Simulation summary

Within r2SCAN+rVV10, the palladium selenide PdSe2 (P21/c) (at 300 K) is found to have a κ_L of 11 W m-1 K-1, a phonon thermal conductivity of the isotopically pure crystal of 11 W m-1 K-1, a κ_ph with boundary scattering for 100 nm grains of 6.5 W m-1 K-1, a lattice thermal diffusivity of 6.2 mm²/s, a ρc_v of 1.78 MJ/(m³ K) and a heat-capacity-weighted mean anharmonic linewidth relative to frequency (%) of 0.77. Measurements on PdSe2 (Pbca) find a thermal conductivity of 9.4 W/(m K) (nanostructure, 9.6 nm, in the basal plane, 295 K, suspended thermal bridge).
Within r2SCAN+SOC, p-type carriers in Hg5SeTe4 (R3m) (remark: The undoped crystal's own electrons and holes change the coefficient by 10 μV/K or more up to 10¹⁹ per cm³ at 300 K, up to 10²⁰ at 600 K and up to 10²⁰ at 900 K, and the second set's often at heavier doping and lower temperature too. Those values, of which some even have their sign reversed, hang on the overlap, and on giving electrons and holes the same relaxation time. r2SCAN can close a real gap. HSE06 gives these bands a gap of 0.01 eV) is found to have an absolute Seebeck coefficient S(T = 300 K) at doping level N = 1e+18 cm⁻³ of 14 μV K⁻¹, an absolute Seebeck coefficient S(T = 300 K) at doping level N = 1e+19 cm⁻³ of 89 μV K⁻¹, an absolute Seebeck coefficient S(T = 300 K) at doping level N = 1e+20 cm⁻³ of 76 μV K⁻¹ and an absolute Seebeck coefficient S(T = 300 K) at doping level N = 1e+21 cm⁻³ of 23 μV K⁻¹.
Holes in ErNiBC (P4/nmm) was studied in r2SCAN+SOC (remark: The undoped crystal's own electrons and holes change the coefficient by 10 μV/K or more up to 10²¹ per cm³ at 300 K, up to 10²¹ at 600 K and up to 10²¹ at 900 K, and the second set's often at heavier doping and lower temperature too. Those values, of which some even have their sign reversed, hang on the overlap, and on giving electrons and holes the same relaxation time. r2SCAN can close a real gap), where its absolute Seebeck coefficient S(T = 900 K) at doping level N = 1e+18 cm⁻³ equals -7 μV K⁻¹, its absolute Seebeck coefficient S(T = 900 K) at doping level N = 1e+19 cm⁻³ equals -7 μV K⁻¹, its absolute Seebeck coefficient S(T = 900 K) at doping level N = 1e+20 cm⁻³ equals -7 μV K⁻¹ and its absolute Seebeck coefficient S(T = 900 K) at doping level N = 1e+21 cm⁻³ equals -8 μV K⁻¹.
SrAl2C2 (P-3m1) was studied in r²SCAN, where its vibrational frequency with the highest IR intensity equals 555 1/cm, its intensity of the strongest IR band equals 4256 km/mol, its sum of IR intensities equals 6712 km/mol and its highest polar longitudinal optical phonon frequency equals 704 1/cm.
Within r2SCAN+U+rVV10, the nickel bromide NiBr2 (R-3m) (at 600 K) is found to have a phonon thermal conductivity in the a direction inside one 100 nm grain of 4.0 W m-1 K-1, a lattice thermal conductivity along the b axis within a single 100 nm grain of 4.0 W m-1 K-1 and an intragrain lattice thermal conductivity along c for a grain size of 100 nm of 0.37 W m-1 K-1.
O4SeZn (Cmcm) (at 600 K) was studied in r²SCAN, where its third-order anharmonic force in classically sampled thermal configurations as a percent of the harmonic force equals 21, its percentage contribution of four-phonon processes to the scattering of heat-carrying phonons equals 19 and its 100 × κ_C/(κ_P + κ_C) equals 24.
Within r²SCAN, the magnesium zinc arsenide MgZn2As2 (P-3m1) is found to have a Mg root mean square displacement (1D RMSD) at 298 K of 0.131 Å, a Zn root mean square displacement (1D RMSD) at 298 K of 0.113 Å and an As root mean square displacement (1D RMSD) at 298 K of 0.096 Å.
P-type carriers in C8H10K4O13 (C2) was studied in HSE06+SOC (remark: The holes are so heavy that they may hop rather than move in bands, which the calculation assumes), where its absolute Seebeck coefficient S(T = 900 K) at doping level N = 1e+18 cm⁻³ equals 783 μV K⁻¹, its absolute Seebeck coefficient S(T = 900 K) at doping level N = 1e+19 cm⁻³ equals 584 μV K⁻¹, its absolute Seebeck coefficient S(T = 900 K) at doping level N = 1e+20 cm⁻³ equals 386 μV K⁻¹ and its absolute Seebeck coefficient S(T = 900 K) at doping level N = 1e+21 cm⁻³ equals 186 μV K⁻¹.
Within r²SCAN, Ag2SbBS4 (Pmn21) (remark: without LO-TO splitting) is found to have a highest-frequency Γ mode without LO–TO splitting of 648 1/cm.
IrO12P3Ta (P1) was studied in r2SCAN and HSE06, where its vibrational frequency with the highest IR intensity equals 943 1/cm, its intensity of the strongest IR band equals 3349 km/mol, its sum of IR intensities equals 24384 km/mol and its highest polar longitudinal optical phonon frequency equals 1247 1/cm.
the lanthanum manganese aluminum selenide La3MnAlSe7 (P63) (at 600 K) was studied in r2SCAN+rVV10, where its third-order anharmonic force in classically sampled thermal configurations as a percent of the harmonic force equals 25, its percentage contribution of four-phonon processes to the scattering of heat-carrying phonons equals 11 and its 100 × κ_C/(κ_P + κ_C) equals 33.
Within r²SCAN, the aluminum oxide Al2O3 (Pna21) is found to have an Al root mean square displacement (1D RMSD) at 0 K of 0.042 Å and an O root mean square displacement (1D RMSD) at 0 K of 0.049 Å.
LaCuO3 (Ama2) (at 600 K) was studied in r²SCAN, where its third-order anharmonic force in classically sampled thermal configurations as a percent of the harmonic force equals 22, its percentage contribution of four-phonon processes to the scattering of heat-carrying phonons equals 7 and its 100 × κ_C/(κ_P + κ_C) equals 7.
Within r2SCAN and r2SCAN+rVV10, the rubidium lead chloride Rb2PbCl6 (Fm-3m) is found to have an ion-clamped dielectric constant of 3.17, an ionic part of the relative permittivity of 3.46, a refraction index of 1.78, a birefringence of 0.000, a below-bandgap Fresnel reflectance of 0.079 and an optical polarizability of 26.1 Å³ per formula unit.
H-BLaO3 was studied in r²SCAN, where its frequency of the highest phonon mode equals 1383 1/cm, its frequency of the highest longitudinal optical (LO) mode at the Γ point equals 1383 1/cm, its first moment of the normalized phonon density of states equals 481 1/cm, its T_D derived from the average phonon frequency equals 923 K, its largest gap in the phonon spectrum equals 270 1/cm and its ZPVE equals 89.5 meV per atom.
Within r2SCAN+SOC, holes in K2Sn(NH2)6 (R-3) (remark: The holes are so heavy that they may hop rather than move in bands, which the calculation assumes) is found to have a peak thermoelectric power factor per relaxation time at 300 K of 12 ×10¹⁰ W/(m K² s), a peak thermoelectric power factor per relaxation time at 600 K of 9.9 ×10¹⁰ W/(m K² s) and a peak thermoelectric power factor per relaxation time at 900 K of 8.7 ×10¹⁰ W/(m K² s).